Simulation summary

LaAgF4 (P4/mmm) was studied in PBEsol, where its static dielectric constant κ equals 11.
monoclinic LuH2Se2Cl (P21/m) was studied in PBEsol (remark: doubtful), where its hole eff. mass (directional harmonic avg.) equals 0.546 m_0.
tetragonal PtAl4 (I4/mmm) (constrained to the CoAl4 lattice) was studied in PBEsol, where its density of electronic states g(E) within roughly 0.2 eV on either side of the Fermi level equals 0.331 states/eV per atom.
layered hexagonal MgMoN2 (+1.6% uniaxial strain parallel to [11-20]) was studied in PET-OMat-S+D3(BJ) (machine-learned potential), where its orientation-averaged phonon thermal conductivity at room temperature equals 57.73 W/mK, its phonon thermal conductivity κph in the plane normal to c at room temperature equals 71.97 W/mK, its κph ∥ c at room temperature equals 29.25 W/mK and its mean phonon thermal conductivity κph at room temperature, excluding phonon-isotope scattering equals 71.49 W/mK.
tetragonal BaMg6In2 (P4/mmm) was studied in r2SCAN, where its density of electronic states g(E) within roughly 0.2 eV on either side of the Fermi level equals 0.379 states/eV per atom.
Within HSE06, CrB-type NbB (+1.5% (010) biaxial strain) is found to have a cell volume per atom of 12 Å3/atom. Measurements on unstrained NbB (Cmcm) find a volume of 11.39 Å³/atom (diffraction).
InGa3Te2S2 (P3m1) was studied in HSE06+D3(BJ), where its calculated bandgap energy equals 0.7 eV.
Within optPBE-vdW, In7As2Sb5 (R3m) is found to have a calculated bandgap energy of 0.0 eV.
Within PET-OMat-S (machine-learned potential), rhombohedral KReCl6 (R-3) (remark: doubtful: it relaxed to a cell whose proportions differ from the given one's by over 8%) is found to have a wavenumber of the lowest-lying optical phonon at the Brillouin zone centre (negative if imaginary) of 35.16 cm-1.
Within PET-OMat-S (machine-learned potential), tetragonal In4NPSbAs (I-4) is found to have a ΔEf of -0.1 eV per atom.
Within PET-OMat-S (machine-learned potential), Hf2RuN (Immm) is found to have a Voigt–Reuss–Hill shear modulus of 52.28 GPa, a polycrystalline Young's modulus (Hill) of 141.0 GPa, a ν (Hill average) of 0.348, an isotropic aggregate VP of 4.247 km s⁻¹, a polycrystalline transverse sound velocity of 2.048 km s⁻¹ and a Debye temperature (elastic) of 273.6 K.
cubic CrRu2Ga (Fm-3m) (constrained to the CrMn2Ga lattice) was studied in r2SCAN (remark: doubtful), where its magnetization M equals 0.4 Bohr magnetons per atom.
cubic Cr3Ge (Pm-3n) (-3% (001) biaxial strain) was studied in HSE06, where its density of electronic states g(E) within roughly 0.2 eV on either side of the Fermi level equals 0.524 states/eV per atom, its elastic strain energy equals 40.97 meV per atom and its direction-averaged in-plane stress σip (positive for tension) equals -19.96 GPa.
Within HSE06, orthorhombic BeCd4Se3Te2 (Imm2) (at 2 GPa) is found to have a unit cell dimension a of 4.212 Å, a b-axis lattice constant of 4.250 Å, a cell parameter along the c axis of 30.88 Å, a volumetric mass density of 5.713 g/cm^3, an average nearest-neighbor distance of 2.583 Å and a distance from tellurium to the closest atom in its first coordination shell of 2.468 Å.
Within r2SCAN, Cu7In (Fm-3m) is found to have a calculated bandgap energy of 0.0 eV.
Within EAM (force field), orthorhombic MoPt3 (Pmmn) is found to have a wavenumber of the lowest-lying optical phonon at the Brillouin zone centre (negative if imaginary) of 52.01 cm-1.
rhombohedral LaAu2Al (R-3m) was studied in LDA, where its cell volume per atom equals 22 Å3/atom.
Within LDA, SrMgTl2Cl6 (R-3) is found to have a ΔEf of -1.8 eV per atom.
Within TASK, rhombohedral Mg2NBr (R-3m) is found to have a conduction-band effective mass of 0.27 m_0.
zinc-blende ZnS (F-43m) (+6.75% shear strain between [110] and [001]) was studied in PBEsol, where its static dielectric constant κ equals 9. Experiment gives unstrained ZnS (β, F-43m) a static permittivity of 8.3.
monoclinic Hf2SnS4Se2 (Cm) was studied in r2SCAN+D3(BJ), where its hole eff. mass (directional harmonic avg.) equals 0.969 m_0.
trigonal Al6As5Sb (P3m1) (-1.5% (0001) biaxial strain) was studied in HSE06, where its calculated bandgap energy equals 0.9 eV.
Within HSE06, tetragonal BaRhCoP2 (I-4m2) is found to have an elastic stiffness c33 of 135.7 GPa, an elastic stiffness c44 of 53.08 GPa, a ν (Hill average) of 0.234, an isotropic aggregate VP of 5.353 km s⁻¹, a polycrystalline transverse sound velocity of 3.156 km s⁻¹ and a Debye temperature (elastic) of 394.8 K.
orthorhombic CuIr3 (Cmmm) was studied in r2SCAN (remark: without LO-TO splitting), where its highest optical phonon frequency at Γ equals 214 cm-1.